DFT results

According to r²SCAN, double perovskite Ba2MgWO6 (Fm-3m) (at 2.5 GPa) has a calculated band gap E$_{g}$ of 3.31 eV.
At the r2SCAN+D3(BJ) level, 1T-tin disulfide (under biaxial strain of -0.5% in the (0001) plane) shows a strain energy E$_{s}$ of 0.712 meV per atom and an avg. in-plane stress (+ = tension) of -0.836 GPa.
At the PBE level, cubic Cs$_{4}$ICl$_{3}$ (Im$\bar{3}$m) shows a volume of 38.8 Å3/atom.
At the rev-vdW-DF2 level, antiperovskite Ti$_{3}$InC shows a volume of 15.2 Å3/atom.
At the SevenNet-0 (machine-learned potential) level, tetragonal AlGa$_{2}$N$_{2}$P (I$\bar{4}$m2) shows an incompressibility of 109 GPa.
According to PET-OMAD-S (machine-learned potential), tetragonal Zr$_{2}$CN (P4/mmm) has an incompressibility of 231 GPa.
At the r²SCAN level, trigonal Ti$_{2}$NbCN$_{2}$ (P3m1) shows an e-ph resistivity at 300 K (I ∥ ab) of 33.18 micro-ohm cm, a phonon resistivity ρ$_{ph}$ parallel to c at T = 300 K of 29.07 micro-ohm cm, a λ of 0.931 and a 300 K electron mean free path of 2.888 nm.
According to PET-OMAD-S (machine-learned potential), NaCl-type strontium sulfide has a volume of 26.6 Å3/atom. In experiments on it, the volume is 27.27 Å³/atom (diffraction).
According to PBEsol, rock-salt ScS (Fm-3m) (+3% biaxial strain in the (111) plane, other dimensions held) (remark: doubtful) has a ρ(300 K) of 45.8 micro-ohm cm. When unstrained ScS (Fm-3m) is measured, the resistivity is 20 μΩ cm (300 K).
According to MACE-MPA-0 (machine-learned potential), tetragonal WRhCo$_{2}$ (P4/mmm) has a volume of 12.7 Å3/atom.
At the PBEsol level, cubic BeO (beryllium oxide) (Fm$\bar{3}$m) shows an E$_{f}$ of -2.40 eV atom⁻¹. Experimentally, BeO (bromellite, P63mc) has a formation enthalpy of -609.4 kJ/mol, or -3.158 eV/atom (298.15 K).
According to MACE-MPA-0 (machine-learned potential), cubic WRu$_{2}$Al (Fm$\bar{3}$m) (remark: without LO-TO splitting) has a highest phonon wavenumber at q = 0 (without LO–TO splitting) of 303 1/cm.
According to LDA, zinc-blende lithium iodide has a calculated band gap E$_{g}$ of 4.23 eV. Measurements on LiI (Fm-3m) find a band gap of 5.9 eV.
According to PET-OMAD-S (machine-learned potential), tetragonal Lu$_{2}$VPO$_{8}$ (I$\bar{4}$m2) has a G$_{H}$ of 50.67 GPa, a VRH Young's modulus of 134.8 GPa, an ω$_{max}$(Γ) of the simulation cell of 996.1 1/cm, an excess enthalpy over a mechanical mixture of I41/amd LuPO$_{4}$ and I41/amd LuVO$_{4}$ of 0.783 meV per atom, a Poisson's ratio (Voigt–Reuss–Hill average) of 0.330 and a polycrystalline longitudinal sound velocity of 5.614 km s⁻¹.
At the HSEsol level, tetragonal BeH$_{2}$ (beryllium hydride) (P4$_{2}$/mnm) shows a calculated band gap E$_{g}$ of 4.36 eV.
At the r²SCAN level, tetragonal CdZnS$_{2}$ (P$\bar{4}$m2) (under an applied pressure of 2 GPa) shows a CBM effective mass of 0.17 m₀.